First-principles data

Compound & Space group & Case & Method & Remark & Result & measured \\
\hline
C$_{6}$H$_{2}$F$_{4}$O$_{2}$ & P2$_{1}$/c & - & LDA & - & calculated electronic band gap 2.71 eV & - \\
IrCu$_{4}$Ag$_{2}$ & Imm2 & - & SOGGA & - & DOS near E$_{F}$ (about ±0.2 eV) 0.563 states/eV per atom & - \\
CsNiRhCl6 & P-31m & - & r²SCAN & - & maximum local spin moment 1.427 μB & - \\
CsGeO$_{6}$Cl & P312 & - & r²SCAN & doubtful: two programs disagree under PBEsol & formation enthalpy -0.57 eV atom⁻¹ & - \\
Ca$_{6}$SbP$_{5}$ & P31m & - & GGA-PBEsol & - & formation enthalpy -1.04 eV atom⁻¹ & - \\
Mo2Co5Ir & Amm2 & - & SevenNet-l3i5 (machine-learned potential) & - & incompressibility 264 GPa & - \\
Mg4In2AsPN8 & Pm & - & HSE & - & V/N 12.3 Å^3/atom & - \\
Ta$_{2}$VScO$_{8}$ & P2 & - & HSEsol & - & calculated electronic band gap 2.69 eV & - \\
ScYLa$_{2}$O$_{6}$ & P$\bar{6}$m2 & uniaxially strained by -2% along [0001] & B3PW91 & - & calculated direct gap E$_{g}$,dir 3.413 eV & - \\
YLaO$_{3}$ & R$\bar{3}$ & - & GGA-PBEsol & - & orientationally averaged effective hole mass (harmonic average) 1.462 m_e & - \\
Sr$_{3}$SiO & Pnma & - & r²SCAN & - & lattice constant a 7.153 Å; unit-cell parameter b 10.11 Å; lattice parameter c 7.131 Å; theoretical density 3.954 g/cm^3; nearest-neighbor distance averaged over all atoms 2.688 Å; d$_{min}$(Si–first shell) 3.189 Å & a = 7.12, b = 10.07, c = 7.12 Å (powder X-ray diffraction, on the paper's own axes) \\
Au$_{3}$Pt$_{2}$ & R$\bar{3}$m & under an applied pressure of 4 GPa & r²SCAN & - & DOS near E$_{F}$ (about ±0.2 eV) 0.423 states/eV per atom & - \\
Pt$_{7}$V$_{6}$ & R$\bar{3}$m & - & GGA-PBEsol & - & V/N 15.1 Å^3/atom & - \\
NiIr$_{8}$ & I4/mmm & uniaxially strained by -0.75% along [100] & HSEsol+SOC & - & calculated electronic band gap 0.00 eV & - \\
SrCu2O2 & I41/amd & +1% biaxial strain in the (001) plane & r²SCAN & - & electron band mass 1.30 m_e & - \\
HgLa$_{3}$O & Pm$\bar{3}$m & - & MACE-MPA-0 (machine-learned potential) & - & speed of sound (longitudinal, polycrystalline) 3.568 km s⁻¹; shear sound speed (polycrystalline) 1.848 km s⁻¹; Debye temperature from elastic constants 209.4 K & - \\
BiSc$_{2}$Y$_{2}$S$_{3}$ & Cmmm & - & GGA-PBEsol & - & Debye temperature from elastic constants 334.3 K & - \\
Au5Zn3 & P4/mmm & +1.5% biaxial strain in the (001) plane & HSE03+SOC & - & calculated electronic band gap 0.00 eV & - \\
Rb$_{2}$I$_{3}$BrF$_{2}$ & Amm2 & Amm2 chemical order, 0% hetero-pairs & PET-MAD-S 1.6+D3(BJ) (machine-learned potential) & doubtful & formation enthalpy -1.64 eV atom⁻¹ & - \\
C12H24N2S2 & P-1 & at 4.5 GPa & HISS & - & calculated direct gap E$_{g}$,dir 3.183 eV & - \\
AuPbF$_{5}$ & P$\bar{1}$ & - & GGA-PBEsol & doubtful & orientationally averaged effective hole mass (harmonic average) 0.488 m_e & - \\
YF$_{3}$ & P6$_{3}$/mmc & - & HSE06+BSE & - & E$_{B}$ of the lowest-lying direct exciton 1.541 eV; E$_{opt}$ (first bright exciton) 8.431 eV; refractive index at 589 nm including excitonic effects 1.714 & YF3 (Pnma): refractive index 1.46 (at 2500 nm) \\
ZnCdSr$_{2}$O$_{2}$S$_{2}$ & P3m1 & at the lattice parameters of Ba$_{2}$CdZnO$_{2}$S$_{2}$ & GLLB-SC & - & calculated electronic band gap 3.52 eV & - \\
AlInS$_{3}$ & R3c & under biaxial strain of +2% in the (0001) plane & HSE06@PBE & - & calculated direct gap E$_{g}$,dir 2.552 eV & - \\